First-principles data

- (001)-oriented VW₂ surface (space group I4/mmm, tetragonal), slab thickness = 13.9 Å: r2SCAN+rVV10+SOC density of states within about 0.2 eV of the Fermi level 0.879 states/eV per atom
- (101̄0)-oriented Hf₂Mn₃Ga surface (space group P6₃/mmc, hexagonal), slab thickness = 12.7 Å: r2SCAN+rVV10 density of states within about 0.2 eV of the Fermi level 0.798 states/eV per atom, spin polarisation near the Fermi level -32.53 %, largest spin moment on one atom 4.019 μB
- LaPbO₂Cl (space group P2₁/m, monoclinic): SevenNet-0+D3(BJ) (machine-learned potential) bulk modulus 39 GPa
- (100)-oriented V₃C surface (space group Pmmn, orthorhombic), slab thickness = 4.1 Å: DFT (r2SCAN) surface energy 2.57 J/m²
- Ba₃Ga₃Si₂NbO₁₄ (space group P321, trigonal), H-on-O substitution (site 1 of 3), dopant: H, 2.38%: hybrid DFT (HSE06) (remark: doubtful: a missing or small moment may come from starting with too little spin, or none) calculated widest gap near the Fermi level 5.117 eV, calculated gap between filled and empty levels 0.000 eV
- (112̄0)-oriented ZrNb₂WN₄ surface (space group P3m1, trigonal), slab thickness = 7.4 Å: BLYP density of states within about 0.2 eV of the Fermi level 0.507 states/eV per atom
- (112̄0)-oriented Co₅Pd surface (space group P3̄m1, trigonal), slab thickness = 7.6 Å: hybrid DFT (HSE06) (remark: doubtful: the run may have ended in a false, metastable or unconverged electronic or spin state) work function 4.38 eV
- (010)-oriented Cs₄RhO₄ surface (space group C2/m, monoclinic), slab thickness = 9.9 Å: HISS largest spin moment on one atom 1.629 μB
- Y₂ZnSb₄ (space group P4̄m2, tetragonal), neutral Zn-on-Sb antisite (site 2 of 3), pure-element reservoirs, 28-atom supercell: hybrid DFT (HSE06) (remark: doubtful: it includes the strain energy of another functional's geometry) formation energy 0.53 eV
- (001)-oriented theta-CuGa₂ surface (space group P4/mmm, tetragonal), slab thickness = 17.3 Å: PET-MAD-S 1.6 (machine-learned potential) surface energy 1.04 J/m²
- TaWMoP₃ (space group Pmm2, orthorhombic), neutral W-site vacancy (site 1 of 2), pure-element reservoirs, 48-atom supercell: DFT-PBEsol formation energy 1.66 eV
- (112̄0)-oriented Zr₂PtPdGa₂ surface (space group P6̄m2, hexagonal), slab thickness = 6.7 Å: DFT-PBEsol calculated band gap 0.00 eV
- Pd₁₂Sn₃Bi (space group P4/mmm, tetragonal), neutral interstitial Pd, 32-atom supercell: TM density of states within about 0.4 eV of the Fermi level 0.333 states/eV per atom
- (001)-oriented TiNi₄P₂ surface (space group P4₂/mnm, tetragonal), slab thickness = 8.8 Å: DFT-PBEsol surface energy 2.24 J/m²
- Y3C (space group Immm), (010) surface, 7.4 Å film: PET-OMat-S (machine-learned potential) surface energy 0.62 J/m²
- Ru3Ir3Co (space group R3m), (11-20) surface, 6.7 Å film: DFT (r2SCAN) (remark: doubtful) calculated band gap 0.00 eV
- TiSn₂S₆ (space group P3̄1m, trigonal): rev-vdW-DF2 formation energy -0.75 eV per atom
- AgAl (space group P4/mmm, tetragonal): OFR2 density of states within about 0.2 eV of the Fermi level 0.343 states/eV per atom
- Ti6C3N2 (space group C2/m): DFT (r2SCAN) lattice constant a 5.276 Å, lattice constant b 9.107 Å, lattice constant c 5.238 Å, density 4.921 g/cm³, mean distance to the nearest neighbour 2.058 Å, β of the conventional cell 109.6 °
- In₇N₆As (space group P1, triclinic), neutral In-site vacancy (site 1 of 7), pure-element reservoirs, 28-atom supercell: r2SCAN+D4 formation energy 1.93 eV
- Bi₂Se₂Te (space group R3m, rhombohedral), two-dimensional (2D) nanosheet, 2-layer: HISS calculated band gap 0.99 eV; vs lab value: bulk Bi2Se2Te (alloy, R-3m): band gap 0.25 eV (ARPES at 10-80 K)
- (101̄0)-oriented h-ScRuSi surface, slab thickness = 5.9 Å: DFT (r2SCAN) mean distance to the nearest neighbour 2.524 Å, distance between the film's outermost nuclei 4.589 Å, shortest distance between two atoms 2.380 Å
- La2FeAlO6 (space group I4/m), (100) surface, 8.1 Å film: r2SCAN+rVV10 (remark: not the ground state) magnetic moment 0.50 μB per atom
- Fe₂CoPt₃, (010)-oriented film, thickness ≈ 11 Å, indexed as {110} in the underlying tetragonal cell, Cu substituted for the outermost Fe: DFT-PBEsol mean distance to the nearest neighbour 2.578 Å, height between the outermost atoms 9.407 Å, distance from a replaced site to the nearest atom of the rest of the film 2.635 Å
- Sr3SSe2 (space group P-3m1), (11-20) surface, 10.8 Å film: hybrid DFT (HSE06) surface energy 0.80 J/m²
- Ba3SrAg (space group Pm-3m): TM (remark: doubtful: it includes the strain energy of another functional's geometry) formation energy 0.02 eV per atom
- (112̄0)-oriented TiV₃C₂P₂ surface (space group P3m1, trigonal), slab thickness = 4.6 Å: v2-sregTM density of states within about 0.2 eV of the Fermi level 0.665 states/eV per atom
- Au₄SnSiSb₂ (space group Imma, orthorhombic): HISS calculated band gap 0.00 eV
- L12 Ni₃Sn, Cu-on-Ni substitution, sublattice concentration 1/24: PET-OMat-S (machine-learned potential) substitution energy 0.21 eV
- TiGeO4 (space group Cmmm): DFT (r2SCAN) calculated band gap 1.69 eV
- Ti2PdSi2 (space group P4/mbm), (100) surface, 6.2 Å film: MACE-MPA-0 (machine-learned potential) surface energy 1.98 J/m²
- Ag₃Pd₃Cd₂ (space group Fmmm, orthorhombic): DFT-PBEsol density of states within about 0.4 eV of the Fermi level 0.257 states/eV per atom